Calculated properties

crystal; space group; system; theory; remark; result; experimental value
Ba2V4Te3O18; C2/c; on the r2SCAN structure; HSE06 hybrid DFT; -; calculated lowest direct bandgap 4.25 eV; -
KF; Fm-3m; -; MS2; -; TO(Γ) frequency 184 1/cm; zone-centre TO phonon = 190 cm⁻¹ (cubic)
orthorhombic YFeO3; Pnma; -; DFT-LDA; -; local spin moment on Fe 0.81 Bohr magnetons; -
RbC8; Fddd, orthorhombic; -; r2SCANh; -; "cell length a 4.947 Å; cell parameter along the b axis 8.569 Å; cell parameter along the c axis 22.379 Å"; a = 4.94, c = 22.73 Å (KC8 type, on the paper's own axes)
CrPdO2 delafossite; -; -; r2SCANh; -; "cell length a 2.923 Å; cell parameter along the c axis 18.057 Å"; a = 2.923, c = 18.093 Å (delafossite, 300 K, hexagonal setting, synchrotron X-ray powder diffraction)
InGdBa2Se5; Cmc2_1, orthorhombic; -; RPBE; -; local spin moment on Gd 6.89 Bohr magnetons; -
ZrS3; P21/m; -; vdW-DF-cx; -; "cell length a 5.106 Å; cell parameter along the b axis 3.607 Å; cell parameter along the c axis 8.951 Å; lattice parameter β 97.32 °"; a = 5.134, b = 3.636, c = 9.003 Å (powder XRD, on the paper's own axes)
Mn3Al2Si3O12; Ia-3d; -; r2SCANh; in its own antiferromagnetic order; net magnetization 0.00 μB per atom; -
Mo3Fe2O8; P6_3mc, hexagonal; -; r2SCAN+U; in its own antiferromagnetic order; net magnetization 0.00 μB per atom; -
Ta4AlC3; P63/mmc; -; rVV10; -; E_form -0.43 eV per atom; -
Cs2MgGe3Se8; P212121; -; r2SCAN+D3; -; average volume per atom 31.0 Å3/atom; volume = 30.95 Å³/atom (293 K, diffraction)
double perovskite NbInCa2O6; -; -; r2SCAN meta-GGA; -; static dielectric constant κ 26.7; Ca(In0.5Nb0.5)O3 (alloy, perovskite): static permittivity = 30 (ceramic, microwave frequency)